compound  space group  system  functional  remark  result  expt.
SiP4Se8  F-43m  -  diffusion Monte Carlo on cohesion (with LDA's fixed nodes, against r2SCAN+rVV10)  -  DMC correction to the cohesive energy -0.28 eV/atom  -
CrGa4  Pnnm  u: 6.2, j: 0.76, double counting: fixed, bands: pbesol, kelvin: 600  PBEsol+DMFT at 600 K with U = 6.2 eV, J = 0.76 eV and a fixed double counting  -  minimum of the magnetic-ion character at the VBM and at the CBM (DMFT, 0 if gapless or if the gap is set by a wide band) 0.00 %  -
MnAlB4  P6/mmm  double counting: fixed, bands: pbesol, kelvin: 600  PBEsol+DMFT at 600 K with a fixed double counting, paramagnetic  -  paramagnetic DMFT band gap 0.0 eV; largest PM-state long-lived site magnetic moment along one axis calculated with DMFT 2.86 Bohr magnetons; largest instantaneous local magnetic moment along one axis from DMFT 3.23 Bohr magnetons  -
ZrTaTe4  P-3m1  -  r2SCAN+rVV10  -  E_form -0.70 eV/atom  -
Ca3AsCl3  Pm-3m  -  AFQMC on cohesion (with the RPA's size correction)  -  AFQMC atomization energy per atom 4.071 eV/atom; correlation share of E_coh 26 %  -
In3CrF6  Pnnm  double counting: following, bands: r2scan, kelvin: 600  r2SCAN+DMFT at 600 K, paramagnetic  -  largest PM-state long-lived site magnetic moment along one axis calculated with DMFT 2.93 Bohr magnetons; largest instantaneous local magnetic moment along one axis from DMFT 3.01 Bohr magnetons  -
CrMnB3  Cmcm  -  PBEsol  -  ρ 6.10 g/cm3; E_hull (compound itself excluded from the hull) 15 meV atom⁻¹; total density of states (TDOS) at E_F 0.42 per eV per atom  -
elpasolite Cs2KScCl6  Fm-3m  -  diffusion Monte Carlo on cohesion (with LDA's fixed nodes)  -  DMC cohesive energy 3.84 eV/atom  -
cubic GeTe  Fm-3m  -  r2SCAN+rVV10  -  G 48 GPa; modulus of elasticity 110 GPa  GeTe (R3m): shear modulus = 23.4 GPa (ultrasonic pulse-echo time of flight); GeTe (rhombohedral, R3m): Young's modulus = 58.5 GPa (ceramic, 300 K, derived from ultrasonic sound velocities)
MgGa  I4_1/a  (110) slab  PBEsol  -  vacuum work function 3.81 eV  -
Tc2FeAl3  Pmmm  -  r2SCAN  -  magnetic moment 0.00 Bohr magnetons per atom  -
SnI2Cl2  C2/c  -  HSE06  -  calculated direct gap E_g^dir 3.30 eV; calculated band gap with SOC 3.07 eV  -
BeSiP2  I-42d  -  r2SCAN  -  ρ 2.46 g/cm3; E_hull (compound itself excluded from the hull) -153 meV atom⁻¹; cohesive energy E_c 4.26 eV/atom  -
GeTe3  Pmm2  -  rev-vdW-DF2  -  average volume per atom 30.5 Å³/atom  -
TaMoB2  Amm2  -  the RPA on the bulk modulus (on r2SCAN's orbitals)  -  RPA bulk modulus 309 GPa  -
BiAl(BO3)2  R-3  -  r2SCAN  -  ρ 5.76 g/cm3; E_hull (compound itself excluded from the hull) 3 meV atom⁻¹; cohesive energy E_c 6.01 eV/atom  -
CoBe3  I4/mmm  -  r2SCAN  -  E_form -0.22 eV/atom  -
Fe6Al2B  P-62m  -  r2SCAN  -  average volume per atom 11.5 Å³/atom  -
Ca4TeS3  Pm-3m  -  r2SCAN  -  ρ 3.11 g/cm3; E_hull (compound itself excluded from the hull) 100 meV atom⁻¹; cohesive energy E_c 4.66 eV/atom  -
Hf2ZrGeO8  I-42m  -  HSE06  -  calculated E_gap 6.04 eV  -
Ba2InGaO5  Imma  -  the RPA on formation and cohesion (on r2SCAN's orbitals)  from fcc In  RPA formation energy -2.52 eV/atom  -
MnNi3Ga  Immm  (301) slab  r2SCAN  -  γ_surf 2.15 J/m^2  -
TaV5C3  C2/m  (111) slab  r2SCAN  -  vacuum work function 4.27 eV  -
Mg2Si2AsP3  C2  -  AFQMC on cohesion (with the RPA's size correction)  -  AFQMC atomization energy per atom 3.759 eV/atom; correlation share of E_coh 43 %  -